Pd1 Sc3 Te2 Zr3 in P-62m by r²SCAN → volume 22.2 Å³ per atom
Cu1 Pt1 Si2 Zr1 in I-4m2 by r²SCAN → volume 15.1 Å³ per atom
Ca3 Ge2 Pd3 in Pnma by r²SCAN → volume 21.4 Å³ per atom
hcp elemental tin in P63/mmc by r²SCAN → volume 27.0 Å³ per atom [experiment: Sn (I41/amd): volume 27.06 Å³/atom (298 K, diffraction)]